Calculated properties

DFT (PBE) predicts that ordered AlP0.5As0.25Sb0.25 (R3m, No. 160) has a lowest zone-center optical phonon frequency (negative if imaginary) of 51.65 cm⁻¹. DFT (LDA) predicts that the (100) face of Mg2ZnO3 (P2_1/m, No. 11) (5.1 Å film) has a valence band maximum below the vacuum level of 6.71 eV. DFT (PBEsol) gives CaY2TeSe3 (Pm, No. 6) a volume of 29.0 Å3/atom. DFT (r2SCAN) gives the (010) surface of GeSnO4 (Cmmm) (10.0 Å film) a valence band maximum below the vacuum level of 7.46 eV. DFT (LDA) predicts that the point defect I_{S} in Al2S3 (R-3c, No. 167) (1 in 18) has a calculated largest spacing between adjacent energy levels near the Fermi level of 1.756 eV and a calculated energy separation between the highest filled and lowest empty states of 0.000 eV. When undoped Al2S3 (wurtzite) is measured, the band gap is 4.1 eV (298 K). HSEsol predicts that Pb2SSe (R-3m) has a calculated largest spacing between adjacent energy levels near the Fermi level of 0.861 eV and a calculated energy separation between the highest filled and lowest empty states of 0.861 eV. Experiment gives PbS0.5Se0.5 (alloy, Fm-3m) a band gap of 0.33 eV (300 K). PBE+U gives the neutral point defect Li_{Cr} in LiCrTiO4 (Imma, No. 74) (28-atom cell) a net μ_spin per cell of 3.001 μB and a largest atomic spin magnetic moment of 2.919 μB. DFT (PBEsol) gives the point defect As_{S} in Pb3S2Se (P-3m1, No. 164) (1 in 8) a lattice parameter a of 4.185 Å, a c-axis lattice parameter of 10.41 Å, a mean dopant-site bond length (CN = 6) of 2.938 Å and a ΔV_atom/V_atom of -0.603 %. PET-OMat-S (machine-learned potential) predicts that WAlSb (Fmm2, No. 42) has a volume of 17.4 Å3/atom. SevenNet-0 (machine-learned potential) predicts that AuAg (Pmmn) has a volume of 18.1 Å3/atom. DFT (LDA) predicts that the (100) face of ordered Ta0.5Nb0.5Sb (Imm2, No. 44) (5.5 Å film) has a mean nearest-neighbour distance of 2.778 Å, a height difference between the highest and lowest nuclei in the film of 4.732 Å and a min. internuclear distance of 2.646 Å. DFT (r2SCAN) gives MnO (R-3m, No. 166) a largest atomic spin magnetic moment of 4.173 μB. As measured, MnO (R-3m) has an ordered moment of 4.61 μB (for Mn, 2 K, neutron powder diffraction). DFT (r2SCAN) predicts that the point defect In_{Ga} (site 2 of 2) in ordered Ga0.4Al0.6As (Cm, No. 8) (1 in 6) has a lattice parameter a of 6.985 Å, a lattice parameter b of 4.034 Å, a c-axis lattice parameter of 16.60 Å, a mean dopant-site bond length (CN = 4) of 2.605 Å and a ΔV_atom/V_atom of 1.491 %. DFT (PBE) gives Ta2NbC3 (Immm, No. 71) a volume of 11.2 Å3/atom. DFT (LDA) gives the (11-20) surface of Li2Zn2PAs (R3m) (4.1 Å film) (remark: doubtful: it includes the strain energy of another functional's geometry) an E_surf of 0.69 J m⁻². DFT (PBE) gives the (001) surface of Pd (Fm-3m) (17.7 Å film) an electronic DOS in a window of about ±0.2 eV centered on the Fermi energy of 2.219 states/eV per atom. vdW-DF-C09 predicts that a neutral H interstitial in WC-type NbN (P-6m2) (under -0.8% of biaxial strain in the (0001) plane, 36-atom cell, N-rich) (remark: doubtful: it includes the strain energy of another functional's geometry) has a formation energy of 0.64 eV. DFT (r2SCAN) predicts that a free-standing 2D crystal of MoSSe (P6_3mc, No. 186) (3 layers) has a calculated band gap Eg of 0.29 eV. As measured, MoSSe (P3m1) has a band gap of 1.96 eV (film, 1 layer, 13 K, scanning tunnelling spectroscopy). DFT (PBEsol) predicts that the (110) face of ordered Mg0.2Zn0.8O (I4/mmm, No. 139) (8.5 Å film) has a valence band maximum below the vacuum level of 5.01 eV. DFT (r2SCAN) predicts that the neutral point defect Vac_{Ga} (site 3 of 7) in ordered In0.125Ga0.875As (P1, No. 1) (32-atom cell) (remark: doubtful) has a net μ_spin per cell of 0.333 μB and a largest atomic spin magnetic moment of 0.082 μB. PBE+D3 gives ordered Li2Zn0.5Cd0.5Cl4 (F-43m, No. 216) a volume of 20.6 Å3/atom. DFT (LDA) gives ordered FeSe0.5Te0.5 (Pmmn, No. 59) an electronic DOS in a window of about ±0.2 eV centered on the Fermi energy of 0.995 states/eV per atom, a spin polarization P close to the Fermi level of -11.85 % and a largest atomic spin magnetic moment of 1.367 μB. DFT (PBEsol) predicts that Rb2Al2As2O7 (Imm2, No. 44) has a calculated band gap Eg of 3.52 eV. PBE+D3(BJ) gives ordered TaTe0.5SeS0.5 (P3m1, No. 156) a D_calc of 8.756 g/cc, a mean nearest-neighbour distance of 2.587 Å, a lattice parameter a of 3.455 Å, a c-axis lattice parameter of 12.46 Å, an average nearest-neighbor distance around Se (CN = 3) of 2.595 Å and an average nearest-neighbor distance around Te (CN = 3) of 2.783 Å. PET-MAD-S 1.6 (machine-learned potential) predicts that the (11-20) surface of InGaAlSb3 (P3m1) (6.6 Å film) has an E_surf of 0.56 J m⁻². DFT (PBEsol) predicts that a free-standing 2D crystal of B2CTe (remark: doubtful) has an electronic DOS in a window of about ±0.4 eV centered on the Fermi energy of 0.236 states/eV per atom. DFT (PBEsol) predicts that the (10-11) face of BaCd2Sb2 (P-3m1, No. 164) (11.2 Å film) (remark: doubtful: it includes the strain energy of another functional's geometry) has an E_surf of 0.38 J m⁻². DFT (PBEsol) gives ordered Al0.25Sc0.5In0.125Ga0.125N (Cmmm, No. 65) a volume of 10.5 Å3/atom. DFT (r2SCAN) gives the point defect Sc_{Sr} in SrAu2O4 (I4_1/a, No. 88) (1 in 4) (remark: doubtful: the moment doesn't fit the electron count, so bands are partly filled on this k-mesh) a net μ_spin per cell of 0.776 μB and a largest atomic spin magnetic moment of 0.086 μB. DFT (r2SCAN) predicts that Pb substituting for Ta in NbTaSi2 (Pmm2) (1 in 8) has an electronic DOS in a window of about ±0.4 eV centered on the Fermi energy of 0.411 states/eV per atom. vdW-DF-cx predicts that CdZn5Se6 (P3m1, No. 156) has a calculated band gap Eg of 1.08 eV. In the lab, CdZn5Se6 (alloy, F-43m) shows a band gap of 2.43 eV (295 K, free-exciton photoluminescence). DFT (PBE) gives the neutral point defect Vac_{Cd} in CdZnSiO4 (I2_12_12_1, No. 24) (28-atom cell, from the pure elements) (remark: doubtful: it includes the strain energy of another functional's geometry) a formation energy of 5.45 eV.